Computed values

Compound; Space group; Case; Method; Remark; Result; lab value
MnMoN2 (manganese molybdenum nitride); P-6m2, no. 187; -; LDA; -; magnetization M 0.00 Bohr magnetons per atom; -
MoCu intermetallic; P4/nmm, no. 129; -; LDA; -; "DOS within ~0.2 eV of E_F 0.597 states/eV per atom; average Fermi velocity 4.217 10⁵ m/s"; -
MgZnO2 (magnesium zinc oxide); P3m1, no. 156; (0001) in-plane biaxial strain of -1%; rigid-ion Morse (force field); -; lowest zone-center optical phonon frequency (negative if imaginary) 127.6 cm^-1; -
B2 WMo; Pm-3m; -; PBEsol; -; formation energy from the elements -0.01 eV atom⁻¹; -
zinc oxide; F-43m, no. 216; (110) in-plane biaxial strain of -3%; LDA; -; lowest zone-center optical phonon frequency (negative if imaginary) 428.0 cm^-1; -
HfSSe; P3m1; -1.5% biaxial strain in the (0001) plane; r2SCAN+D3(BJ); -; strain component in the direction normal to (0001) 0.649 %; -
AgBiI4; Imma; -; vdW-DF; -; calculated VBM–CBM gap 1.02 eV; AgBiI4 (rudorffite, hexagonal setting, R-3m): band gap = 1.72 eV (powder, UV-vis diffuse reflectance)
TiSi3O8; R3m, no. 160; uniaxial [1-100] strain of -1.5%; PBE; -; calculated VBM–CBM gap 4.23 eV; -
SnSrHf2O6 (tin strontium hafnium oxide); P4/mmm, no. 123; -; PBEsol; -; calculated VBM–CBM gap 3.00 eV; -
WMo3O12 (tungsten molybdenum oxide); Pm, no. 6; (001) in-plane biaxial strain of +1%; r2SCAN+rVV10; -; directionally averaged hole effective mass (harmonic mean) 1.782 m0; -
ZrTi3NbN5 (zirconium titanium niobium nitride); I4mm, no. 107; -; PBE; -; DOS within ~0.2 eV of E_F 0.411 states/eV per atom; -
RhCo4Ag intermetallic; P-6, no. 174; (10-10) plane strained biaxially by +4.5%, remaining dimensions unchanged; PBE; -; "DOS within ~0.2 eV of E_F 1.004 states/eV per atom; degree of spin polarisation around E_F -70.50 %; largest atomic spin magnetic moment 1.857 μB; E(ε) − E(0) 55.39 meV atom⁻¹; average in-plane normal stress (+ tensile, − compressive) 13.76 GPa"; -
Hf2Zr3CN4; I4mm; -; PET-OMat-S (machine-learned potential); -; "Voigt–Reuss–Hill shear modulus 144.3 GPa; E_Hill 359.6 GPa; elastic stiffness c11 420.4 GPa; elastic stiffness c12 179.2 GPa; elastic stiffness c13 108.0 GPa; elastic stiffness c33 494.8 GPa"; -
In3GaP4 (indium gallium phosphide); Pmmm, no. 47; -; PET-MAD-S 1.6 (machine-learned potential); -; atomic volume 20.3 Å3/atom; -
In3GaN4 (indium gallium nitride); Cc, no. 9; -; r2SCAN; -; atomic volume 14.5 Å3/atom; -
AuCuSn2 intermetallic; R3, no. 146; (0001) in-plane biaxial strain of +2%; RPBE; -; atomic volume 23.3 Å3/atom; -
gamma-magnesium orthogermanate; -; -; PBEsol; -; static dielectric constant 8.4; -
BaCaZr2O6 (barium calcium zirconium oxide); Amm2, no. 38; -; RPBE; doubtful: it includes the strain energy of another functional's geometry; formation energy from the elements -3.04 eV atom⁻¹; -
Ag2MnSiO4; P-3m1, no. 164; (0001) plane strained biaxially by +4.5%, remaining dimensions unchanged; PBE+D3(BJ); -; magnetization M 0.35 Bohr magnetons per atom; -
ScGeInTe4; -; 2D slab; PBE+D2; doubtful; work function φ 5.01 eV; -
ε-FeSi-type nickel monosilicide; -; +2.4% [001] uniaxial strain, lateral dimensions fixed; PET-OMat-S (machine-learned potential); -; "E(ε) − E(0) 4.164 meV atom⁻¹; σ_uniaxial (tensile > 0) 4.711 GPa"; -
TiTaNbC3 (titanium tantalum niobium carbide); Pm, no. 6; -; SevenNet-l3i5 (machine-learned potential); -; K_0 293 GPa; -
potassium iodide; Fm-3m, no. 225; under 8 GPa pressure; HSE06@PBE; -; calculated VBM–CBM gap 5.14 eV; KI (Fm-3m) at ambient pressure: band gap = 6.3 eV (direct)
barium iron niobate; Fm-3m, no. 225; -; PBEsol; -; "v_t (polycrystal) 2.994 km/s; elastic Debye temperature θ_D 423.7 K"; -